* bcc thallium: DFT (PBE) volume 31.5 Å³/atom [observed: volume 29.25 Å³/atom (diffraction)]